Computed values

La2GaSi (Pmc21) was studied in MACE-MPA-0 (machine-learned potential), where its V/N equals 26 Å3/atom.
BaZrS3 (R-3c) was studied in HSE, where its V/N equals 25 Å3/atom.
In2B4As3N3 (P3m1) was studied in mBEEF, where its V/N equals 13 Å3/atom.
Within GGA-PBEsol, Ca4YScS6 (C2/m) is found to have a V/N of 21 Å3/atom.
BaSr2Lu4O9 (R3) was studied in GGA-PBEsol, where its V/N equals 15 Å3/atom.
MgCuZn3O5 (Imm2) was studied in HSE, where its V/N equals 12 Å3/atom.
Within MACE-MPA-0 (machine-learned potential), NiSi2 (Pnnm) is found to have a V/N of 14 Å3/atom. Experimentally, NiSi2 (Fm-3m) has a volume of 13.17 Å³/atom (diffraction).
VS2 (R3m) (uniaxial [1-100] strain of -3.6%) was studied in r2SCAN+rVV10, where its V/N equals 17 Å3/atom.
Within HSE, Pb3SnSe4 (P4/mmm) is found to have a V/N of 29 Å3/atom.
ordered Ga2.5Al0.5N2As (P3m1) was studied in PET-MAD-S 1.6 (machine-learned potential), where its V/N equals 14 Å3/atom.
LiZn2ScSe4 (I-42m) was studied in PET-OMat-S (machine-learned potential), where its V/N equals 25 Å3/atom.
Within SevenNet-0+D3(BJ) (machine-learned potential), ordered Ga0.75Al0.25Sb (P-43m) is found to have a V/N of 29 Å3/atom.